| crystal | symmetry | case | theory | remark | result | lab value |
|---|---|---|---|---|---|---|
| germanium carbide | No. 194 | neutral He at an interstitial site, 36-atom simulation cell | evGW0@PBEsol | - | calculated widest gap in the density of states around EF 0.293 eV; calculated energy gap between occupied and unoccupied states 0.293 eV | - |
| Au2Al | Pnma | (100) surface, 6.8 Å film | r2SCAN | - | density of electronic states g(E) within roughly 0.2 eV on either side of the Fermi level 0.381 states/eV per atom | - |
| LaSeO3F | P21/m | (001) surface, 20.1 Å film | r²SCAN+D3(BJ)-ATM | - | VBM depth below vacuum 5.50 eV | - |
| Ga5In3S4Se4 | No. 156 | I substitutional on Se (site 4 of 4), 1/12 substitution | HSE06+D3(BJ) | - | calculated widest gap in the density of states around EF 1.368 eV; calculated energy gap between occupied and unoccupied states 0.000 eV | - |
| AlInPSb | No. 11 | neutral antisite In on the Al sublattice, 32-atom supercell, elemental reference states | HSE06 | doubtful: it includes the strain energy of another functional's geometry | ΔEf 0.81 eV | - |
| Cl5Fr2OTa | No. 107 | (100)-oriented surface, film thickness 14.2 Å | PBEsol | - | VBM depth below vacuum 6.71 eV | - |
| Ag2Cl6Hf | No. 162 | - | rVV10 | - | incompressibility 20 GPa | - |
| Al3As2GaP2 | No. 38 | - | PET-OMat-S (machine-learned potential) | - | incompressibility 72 GPa | - |
| AgNiRu2 | No. 65 | In substitutional on Ru, 1/18 substitution | PET-OMAD-S (machine-learned potential) | - | ΔE_sub -1.16 eV | - |
| BaO3Pd | No. 12 | (100)-oriented surface, film thickness 9.7 Å | HISS | - | VBM depth below vacuum 5.66 eV | - |
| V3Co | Pm-3n | Zn substituting for V, 1 in 24 | HSE06 | - | density of electronic states g(E) within roughly 0.4 eV on either side of the Fermi level 0.472 states/eV per atom | - |
| Rh8Sn | I4/mmm | (110) surface, 11.5 Å film | optB86b-vdW | doubtful: it includes the strain energy of another functional's geometry | γ_surf 2.75 J m⁻² | - |
| InNTiY2 | No. 123 | vanadium substitutional on Ti, 25% V doping | HSE06 | - | net spin magnetization integrated over the cell 8.708 μ_B; largest local magnetic moment (spin contribution) 2.193 μ_B | - |
| N2SeTh2 | No. 164 | (11-20)-oriented surface, film thickness 8.0 Å | r²SCAN+SOC | doubtful: it includes the strain energy of another functional's geometry | γ_surf 1.21 J m⁻² | - |
| TiNbFe4 | P-3m1 | (10-10) surface, 4.0 Å film | PBEsol | doubtful | density of electronic states g(E) within roughly 0.2 eV on either side of the Fermi level 1.393 states/eV per atom; DOS spin polarization near EF -38.02 %; largest local magnetic moment (spin contribution) 2.340 μ_B | - |
| barium monosilicide | No. 62 | - | PBEsol | - | ΔEf -0.49 eV/atom | BaSi (Cmcm): formation enthalpy -100.2 kJ/mol (powder, Knudsen effusion vapour pressures) |
| CrRuTa6 | No. 139 | (100)-oriented surface, film thickness 4.5 Å | r2SCAN | - | γ_surf 2.82 J m⁻² | - |
| Ag8BaTe6 | No. 148 | neutral missing Ag atom (11-fold site), 30-atom simulation cell | PBEsol | - | density of electronic states g(E) within roughly 0.4 eV on either side of the Fermi level 0.547 states/eV per atom | - |
| As8IrPd3 | No. 148 | - | PET-MAD-S 1.6 (machine-learned potential) | - | G_VRH 64.04 GPa; E_Hill 163.7 GPa; single-crystal elastic constant C11 205.2 GPa; single-crystal elastic constant C12 76.81 GPa; single-crystal elastic constant C13 88.46 GPa; single-crystal elastic constant C33 191.0 GPa | - |
| Hf4ZrS8Te2 | - | P substituting for S (site 2 of 4) in a sheet, 1 in 24 | PBEsol | doubtful | work function Φ 5.35 eV | - |
| AlSi2Zr2 | No. 15 | (010)-oriented surface, film thickness 5.2 Å | HSE06 | - | calculated band gap 0.00 eV | - |
| Ba2NiPt | No. 160 | - | r2SCAN | - | a 4.369 Å; unit-cell edge length c 25.63 Å | - |
| WC-type niobium nitride | - | La substitutional on Nb, 1/18 substitution | vdW-DF3-opt1 | doubtful: it includes the strain energy of another functional's geometry | ΔE_sub 3.69 eV | - |
| Cd5S2Te3 | No. 44 | - | HSE06 | - | calculated widest gap in the density of states around EF 1.161 eV; calculated energy gap between occupied and unoccupied states 1.161 eV | - |